Simulation summary

Compound; Space group; System; Functional; Remark; Result; experiment
C₂Ge₂PbSn; Pmm2, #25; (2+2) SL; HSE06; doubtful: the cells may differ in a second way, such as a distortion that only some of them made, so their differences needn't come from the stated change; mean atomic volume 20.0 Å³/atom; -
As₂Fe₂NSr₂; C2/m, #12; -; r²SCAN; -; mean atomic volume 18.3 Å³/atom; -
InSe; Pnnm, #58; -; HSE06; -; electron effective mass m* 0.25 mₑ; InSe (phase not stated): electron mass = 0.143 m_e
Nb₅Ru₂Ta₅; P2/m, #10; (1+1) SL; PET-OMAD-S (machine-learned potential); -; "Voigt–Reuss–Hill shear modulus 59.47 GPa; E_Hill 161.4 GPa; ν (Hill average) 0.357; polycrystalline longitudinal elastic wave velocity v_l 4.552 km s⁻¹; v_t (polycrystal) 2.146 km s⁻¹; Debye temperature from elastic constants 280.5 K"; -
BCGa₂Hf₄; R3m, #160; (2+2) SL; PBEsol; -; mean atomic volume 16.5 Å³/atom; -
Na2SrSe2; P-3m1; -; SOGGA; -; mean atomic volume 27.0 Å³/atom; -
CoMo₂Rh; P4/mmm, #123; -; HSE06; -; mean atomic volume 13.4 Å³/atom; -
GaNiSc; Imma, #74; -; SevenNet-l3i5 (machine-learned potential); -; Debye temperature from elastic constants 368.7 K; -
Ta4VW; Pmmm; 1 + 1 superlattice; PET-OMAD-S (machine-learned potential); -; bulk modulus 188 GPa; -
Cu₃In; I4/mmm, #139; -; vdW-DF3-opt1; -; enthalpy of formation 0.03 eV atom⁻¹; -
Ba2NiPtRu2Ge4; P-4m2; 1 + 1 superlattice; SevenNet-0 (machine-learned potential); -; mean atomic volume 21.5 Å³/atom; -
PSb₂Y₃; I4/mmm, #139; -; MS1; -; mean density of states in a window of roughly ±0.4 eV centred on E_F 0.128 states/eV per atom; -
CNbTi; P3̄m1, #164; (2+2) SL; PBEsol+D3(BJ)-ATM; -; mean atomic volume 13.0 Å³/atom; -
AlCo₃; Fm3̄m, #225; -; MS-PBEl; -; net magnetization 1.15 μ_B/atom; -
AuCa₂O₃; C2/m, #12; -; r²SCAN; -; mean atomic volume 13.9 Å³/atom; -
Bi₂CdZn₂; P3̄m1, #164; -; r²SCAN; -; enthalpy of formation 0.10 eV atom⁻¹; -
CdCsMgRbSb₂; Pmm2, #25; (1+1) SL; HSE06; -; electron effective mass m* 0.18 mₑ; -
Mo2Ag2CuAl3; P4mm; -; OFR2; doubtful: it includes the strain energy of another functional's geometry; enthalpy of formation 0.10 eV atom⁻¹; -
Ag₂AsS₂Se₂Sn; P1, #1; (2+2) SL; r²SCAN; -; average distance between S and its 6 nearest neighbours 2.841 Å; -
AsCuPZr₂; P3m1, #156; (4+4) SL; r²SCAN; -; "mass density 6.777 g cm⁻³; ⟨d_NN⟩ 2.489 Å; lattice parameter a 3.867 Å; lattice parameter c 26.62 Å; average distance between As and its 3 nearest neighbours 2.471 Å; average distance between P and its 3 nearest neighbours 2.419 Å"; -
Al₂LaO₆Y; P4/mmm, #123; (2+2) SL; HSE06; -; "mass density 6.060 g cm⁻³; ⟨d_NN⟩ 2.008 Å; lattice parameter a 3.726 Å; lattice parameter c 14.91 Å; average distance between La and its 12 nearest neighbours 2.658 Å; average distance between Y and its 12 nearest neighbours 2.613 Å"; -
Zr2FeZn; P4/mmm; -; PBEsol; -; enthalpy of formation -0.25 eV atom⁻¹; -
CoPt₂W; Cmcm, #63; -; PBEsol; -; mean atomic volume 13.8 Å³/atom; -
Ba₃Ca₄Si₂Sn₂Sr; Pm, #6; (1+1) SL; PET-OMat-S (machine-learned potential); -; "Voigt–Reuss–Hill shear modulus 19.04 GPa; E_Hill 46.84 GPa; highest Gamma-point phonon wavenumber of the calculated cell 198.2 1/cm; ν (Hill average) 0.230; polycrystalline longitudinal elastic wave velocity v_l 3.799 km s⁻¹; v_t (polycrystal) 2.249 km s⁻¹"; -
Cu₂GeSe₃; Cc, #9; -; LDA; doubtful: it includes the strain energy of another functional's geometry; enthalpy of formation -0.10 eV atom⁻¹; formation enthalpy = -173.9 kJ/mol (powder, 298 K, EMF with a solid Cu+ electrolyte)
AlGaSe₃; Pmm2, #25; (1+1) SL; PBEsol; -; "orientationally averaged effective hole mass (harmonic average) 0.691 mₑ; Voigt–Reuss–Hill shear modulus 19.99 GPa; E_Hill 49.53 GPa; ν (Hill average) 0.239; polycrystalline longitudinal elastic wave velocity v_l 3.591 km s⁻¹; v_t (polycrystal) 2.103 km s⁻¹"; -
TaSi2; I4/mmm; -; BLYP; -; mean density of states in a window of roughly ±0.4 eV centred on E_F 0.293 states/eV per atom; -
B₂Ir₂Sr; Fddd, #70; -; SCAN; -; calculated E_g 0.00 eV; -
AgHfPdZr; P4mm, #99; -; MS-PBEl; -; mean density of states in a window of roughly ±0.4 eV centred on E_F 0.519 states/eV per atom; -
Cd₂GeN₄Si; P222₁, #17; (2+2) SL; PBEsol; -; electron effective mass m* 0.21 mₑ; -
Nd2CdHg; P4/mmm; 1 + 1 superlattice; r²SCAN; doubtful: the cells may be in different spin or electronic states, so their differences needn't come from the stated change; net magnetization 1.86 μ_B/atom; -
T-NbO₄Y; -; -; HSE06+BSE; -; "exciton binding energy (lowest direct state) 0.951 eV; photon energy of the first optically allowed exciton resonance 4.892 eV; strong-absorption edge at α = 10 × 10⁴ cm⁻¹ 5.127 eV; power reflection coefficient at 589 nm 14.11 %; n(589 nm) 2.203"; -